Computed values

tetragonal TaYGe (P4/nmm) was studied in r2SCAN+rVV10, where its maximum local magnetic moment equals 0.22 μ_B, its magnetisation μ_0M equals 0.12 T, its absolute value of the spin polarization at E_F equals 28 % and its FM stabilisation energy against the most favourable competing order equals 10 meV per magnetic atom. Within r²SCAN, Os2Be2Al (P4/mbm) is found to have a maximum local magnetic moment of 0.33 μ_B, a magnetisation μ_0M of 0.00 T, an absolute value of the spin polarization at E_F of 0.00 % and a FM stabilisation energy against the most favourable competing order of -11 meV per magnetic atom. tetragonal MgAc2O2 (I4/mmm) was studied in r²SCAN, where its maximum local magnetic moment equals 0.26 μ_B, its magnetisation μ_0M equals 0.00 T and its absolute value of the spin polarization at E_F equals 0.00 %. ferropseudobrookite (iron dititanate) was studied in r²SCAN, where its maximum local magnetic moment equals 3.40 μ_B, its magnetisation μ_0M equals 0.00 T and its FM stabilisation energy against the most favourable competing order equals -31 meV per magnetic atom. Within r²SCAN, Fe5Ni2 (I4/mmm) is found to have a maximum local magnetic moment of 2.90 μ_B, a magnetisation μ_0M of 2.21 T, an absolute value of the spin polarization at E_F of 57 % and a FM stabilisation energy against the most favourable competing order of 35 meV per magnetic atom. Gd4O4Se3 (Cm) was studied in r²SCAN, where its maximum local magnetic moment equals 6.86 μ_B, its magnetisation μ_0M equals 0.00 T and its FM stabilisation energy against the most favourable competing order equals -6 meV per magnetic atom. monoclinic GaCo2Fe8 (C2/m) was studied in r²SCAN, where its maximum local magnetic moment equals 2.87 μ_B, its magnetisation μ_0M equals 2.21 T, its absolute value of the spin polarization at E_F equals 37 % and its FM stabilisation energy against the most favourable competing order equals 119 meV per magnetic atom. monoclinic V2HfO6 (C2/m) was studied in HSE06 (remark: the magnetic order is undecided), where its maximum local magnetic moment equals 0.72 μ_B, its magnetisation μ_0M equals 0.00 T and its FM stabilisation energy against the most favourable competing order equals -1 meV per magnetic atom. Within r2SCAN+U, triclinic Cu5Na2Ge4O14 (P-1) is found to have a maximum local magnetic moment of 0.70 μ_B, a magnetisation μ_0M of 0.00 T and a FM stabilisation energy against the most favourable competing order of -19 meV per magnetic atom. cubic FeMnSi2 (Fm-3m) was studied in r²SCAN, where its maximum local magnetic moment equals 0.30 μ_B, its magnetisation μ_0M equals 0.14 T, its absolute value of the spin polarization at E_F equals 50 % and its FM stabilisation energy against the most favourable competing order equals 4 meV per magnetic atom. ZnCrF5 (C2/c) was studied in r2SCAN+U, where its maximum local magnetic moment equals 2.38 μ_B, its magnetisation μ_0M equals 0.00 T and its FM stabilisation energy against the most favourable competing order equals -5 meV per magnetic atom. orthorhombic SnFeNaO4 (Pmc21) was studied in r2SCAN+U, where its maximum local magnetic moment equals 4.02 μ_B, its magnetisation μ_0M equals 0.00 T and its FM stabilisation energy against the most favourable competing order equals -7 meV per magnetic atom. cubic TaMnAg6Se8 (F-43m) was studied in r²SCAN, where its maximum local magnetic moment equals 2.89 μ_B, its magnetisation μ_0M equals 0.00 T and its FM stabilisation energy against the most favourable competing order equals -11 meV per magnetic atom. rhombohedral Cr2Ra3S6 (R-3c) was studied in r²SCAN, where its maximum local magnetic moment equals 2.80 μ_B, its magnetisation μ_0M equals 0.00 T and its FM stabilisation energy against the most favourable competing order equals -21 meV per magnetic atom. Within r²SCAN, rhombohedral GdCaO2 (R-3m) is found to have a maximum local magnetic moment of 6.95 μ_B, a magnetisation μ_0M of 0.00 T, an absolute value of the spin polarization at E_F of 0.00 % and a FM stabilisation energy against the most favourable competing order of -30 meV per magnetic atom. Within r2SCAN+rVV10, SrRh2 (Fd-3m) is found to have a maximum local magnetic moment of 0.29 μ_B, a magnetisation μ_0M of 0.11 T, an absolute value of the spin polarization at E_F of 35 % and a FM stabilisation energy against the most favourable competing order of 9 meV per magnetic atom. orthorhombic Al6Cr (Cmcm) was studied in r²SCAN, where its maximum local magnetic moment equals 1.67 μ_B, its magnetisation μ_0M equals 0.00 T, its absolute value of the spin polarization at E_F equals 0.00 % and its FM stabilisation energy against the most favourable competing order equals -9 meV per magnetic atom. orthorhombic Sn4Mn4La3 (Immm) was studied in r²SCAN, where its maximum local magnetic moment equals 4.05 μ_B, its magnetisation μ_0M equals 0.00 T, its absolute value of the spin polarization at E_F equals 0.00 % and its FM stabilisation energy against the most favourable competing order equals -109 meV per magnetic atom. Within r2SCAN+U, monoclinic CrFeY2O6 (P21/c) is found to have a maximum local magnetic moment of 3.94 μ_B, a magnetisation μ_0M of 0.00 T and a FM stabilisation energy against the most favourable competing order of -94 meV per magnetic atom. Within r²SCAN, tetragonal AuCo2Tm5 (I4/mcm) (remark: 4f moments left out) is found to have a maximum local magnetic moment of 0.83 μ_B, a magnetisation μ_0M of 0.00 T, an absolute value of the spin polarization at E_F of 0.00 % and a FM stabilisation energy against the most favourable competing order of -11 meV per magnetic atom. triclinic Fe3Mn3Li4Sb2O16 (P1) was studied in r2SCAN+U, where its maximum local magnetic moment equals 3.97 μ_B, its magnetisation μ_0M equals 0.12 T and its FM stabilisation energy against the most favourable competing order equals -30 meV per magnetic atom. monoclinic HfAg2F7 (C2/c) was studied in r²SCAN (remark: the magnetic order is undecided), where its maximum local magnetic moment equals 0.32 μ_B, its magnetisation μ_0M equals 0.10 T and its FM stabilisation energy against the most favourable competing order equals 0.0 meV per magnetic atom. Within r²SCAN, monoclinic Fe3ZrGe2 (P21/m) is found to have a maximum local magnetic moment of 2.93 μ_B, a magnetisation μ_0M of 1.02 T, an absolute value of the spin polarization at E_F of 14 % and a FM stabilisation energy against the most favourable competing order of 11 meV per magnetic atom. cubic Co4YPr (F-43m) was studied in r²SCAN (remark: 4f moments left out; the magnetic order is undecided), where its maximum local magnetic moment equals 1.44 μ_B, its magnetisation μ_0M equals 0.48 T, its absolute value of the spin polarization at E_F equals 83 % and its FM stabilisation energy against the most favourable competing order equals 2 meV per magnetic atom. Within r²SCAN, hexagonal Sc5Te3 (P63/mcm) is found to have a maximum local magnetic moment of 0.20 μ_B, a magnetisation μ_0M of 0.00 T, an absolute value of the spin polarization at E_F of 0.00 % and a FM stabilisation energy against the most favourable competing order of -7 meV per magnetic atom. triclinic CuV2O6 (copper metavanadate) (P-1) was studied in HSEsol (remark: the magnetic order is undecided), where its maximum local magnetic moment equals 0.75 μ_B, its magnetisation μ_0M equals 0.10 T and its FM stabilisation energy against the most favourable competing order equals 0.0 meV per magnetic atom. When it is measured, the ordered moment is 0.7 μB (triclinic, for Cu, 0 K, powder neutron diffraction with NMR extrapolation). Within r2SCAN+U, MnGeF6 (Fm-3m) is found to have a maximum local magnetic moment of 4.28 μ_B, a magnetisation μ_0M of 0.00 T and a FM stabilisation energy against the most favourable competing order of -6 meV per magnetic atom. hexagonal In3Co2Hf3 (P-62m) was studied in r²SCAN, where its maximum local magnetic moment equals 1.21 μ_B, its magnetisation μ_0M equals 0.00 T, its absolute value of the spin polarization at E_F equals 0.00 % and its FM stabilisation energy against the most favourable competing order equals -78 meV per magnetic atom. trirutile-type lithium hexafluoromolybdate(IV) was studied in r2SCAN+U (remark: the magnetic order is undecided), where its maximum local magnetic moment equals 1.11 μ_B, its magnetisation μ_0M equals 0.23 T and its FM stabilisation energy against the most favourable competing order equals 0.0 meV per magnetic atom. Within r2SCAN+rVV10, hexagonal SnCuTi (P63mc) (remark: the magnetic order is undecided) is found to have a maximum local magnetic moment of 0.30 μ_B, a magnetisation μ_0M of 0.00 T, an absolute value of the spin polarization at E_F of 0.00 % and a FM stabilisation energy against the most favourable competing order of -1 meV per magnetic atom. Within r²SCAN, MnFe6Co2 (C2/m) is found to have a maximum local magnetic moment of 3.30 μ_B, a magnetisation μ_0M of 2.54 T, an absolute value of the spin polarization at E_F of 58 % and a FM stabilisation energy against the most favourable competing order of 54 meV per magnetic atom. tetragonal V2ZrH4 (I41/a) was studied in r²SCAN (remark: the magnetic order is undecided), where its maximum local magnetic moment equals 0.30 μ_B, its magnetisation μ_0M equals 0.00 T, its absolute value of the spin polarization at E_F equals 0.00 % and its FM stabilisation energy against the most favourable competing order equals -1 meV per magnetic atom.